{"formula": "LiLuCd2", "sg": "Fm-3m", "xc": "r2SCAN meta-GGA", "shear modulus G [GPa]": 12.8, "modulus of elasticity [GPa]": 35}
{"formula": "BiOI", "sg": "P4/nmm", "expt.": "volume = 24.34 Å³/atom (295 K, diffraction)", "xc": "HSE06 hybrid DFT", "atomic volume [Å³/atom]": 26.6}
{"formula": "Zr5Sb4", "sg": "P63/mcm", "xc": "r2SCAN meta-GGA", "relative mass taken up as F2 in the first step [%]": 8.1}
{"formula": "CeCI", "sg": "C2/m", "xc": "r2SCAN+rVV10", "ρ [g/cm^3]": 5.82, "energy relative to competing phases [meV atom⁻¹]": 4, "atomization energy per atom [eV/atom]": 5.54}
{"formula": "PBr3", "sg": "Pnma", "xc": "PBE+D3", "ΔEf [eV/atom]": -0.33}
{"formula": "NaHSO4·H2O", "sg": "Cc", "expt.": "formation enthalpy = -339.2 kcal/mol for NaHSO4(H2O), or -1.471 eV/atom (298 K)", "xc": "r2SCAN meta-GGA", "ΔEf [eV/atom]": -1.44}
{"formula": "Cs2CuScBr6", "sg": "Fm-3m", "xc": "r2SCAN meta-GGA", "atomic volume [Å³/atom]": 31.0}
{"formula": "β-NbON", "xc": "DFT (PBE)", "ρ [g/cm^3]": 6.26, "energy relative to competing phases [meV atom⁻¹]": -1, "atomization energy per atom [eV/atom]": 6.86}
{"formula": "ordered Hf0.5Zr0.5Al", "sg": "R3m", "xc": "r2SCAN meta-GGA", "ρ [g/cm^3]": 7.14, "energy relative to competing phases [meV atom⁻¹]": 5, "atomization energy per atom [eV/atom]": 5.32, "total DOS at the Fermi energy [per eV per atom]": 0.34}
{"formula": "K2MoO4", "sg": "C2/m", "case": "no spin", "xc": "DFT (PBE)", "calculated minimum vertical gap between the valence and conduction bands [eV]": 4.43}
{"formula": "CaMgSe2", "sg": "R-3m", "xc": "r2SCAN meta-GGA", "atomic volume [Å³/atom]": 23.2}
{"formula": "Sr3ZrAs2S2", "sg": "R-3m", "xc": "HSE06 hybrid DFT", "ΔEf [eV/atom]": -1.80}
{"formula": "Si3N4", "sg": "P2/m", "expt.": "Si3N4 (hexagonal): Young's modulus = 304 GPa; Si3N4 (phase not stated): shear modulus = 122 GPa (ceramic, hot-pressed, ultrasonic pulse); Si3N4 (β, P63/m): bulk modulus = 236 GPa", "xc": "r2SCAN meta-GGA", "B0 [GPa]": 172, "shear modulus G [GPa]": 95, "modulus of elasticity [GPa]": 241}
{"formula": "Ti5Al3(114) slab", "sg": "I4/mmm", "xc": "r2SCAN meta-GGA", "workfunction [eV]": 4.39}
{"formula": "ScPtGe", "sg": "P63/mmc", "xc": "r2SCAN meta-GGA", "ΔEf [eV/atom]": -1.09}
{"formula": "Na2SO4", "sg": "I-42m", "xc": "HSE06 hybrid DFT", "magnetization M [μ_B/atom]": 0.00}
{"formula": "VO2", "sg": "Pbca", "expt.": "VO2 (monoclinic, P21/c): formation enthalpy = -718 kJ/mol (298 K)", "xc": "r2SCAN+U", "ΔEf [eV/atom]": -2.46}
{"formula": "Mn2BiSb", "sg": "P-6m2", "xc": "r2SCAN meta-GGA", "maximum local magnetic moment [Bohr magnetons]": 4.02, "saturation magnetic polarisation Js [T]": 0.98, "absolute DOS spin polarization at EF [%]": 9, "energy advantage of parallel spin alignment over the best alternative arrangement [meV per magnetic atom]": 48}
{"formula": "half-Heusler LiMgBi", "xc": "r2SCAN+rVV10", "atomic volume [Å³/atom]": 25.6}
{"formula": "AgBaTeF", "sg": "P4/nmm", "xc": "HSE06 hybrid DFT", "calculated minimum vertical gap between the valence and conduction bands [eV]": 2.52}
{"formula": "NaBeP", "sg": "Pnma", "xc": "r2SCAN meta-GGA", "r2SCAN electronic dielectric constant": 7.52}
{"formula": "hexagonal CsMnF3", "xc": "r2SCAN+rVV10", "ρ [g/cm^3]": 4.92, "energy relative to competing phases [meV atom⁻¹]": -18, "atomization energy per atom [eV/atom]": 4.41}
{"formula": "MnThI6", "sg": "P-31c", "xc": "r2SCAN+U+rVV10", "atomic volume [Å³/atom]": 41.2}
{"formula": "α-Rh2O3", "case": "non-spin-polarized", "expt.": "Rh2O3 (hexagonal, R-3c): density = 8.2 g/cm³ (298 K)", "xc": "DFT (PBE)", "ρ [g/cm^3]": 7.77, "atomization energy per atom [eV/atom]": 4.83}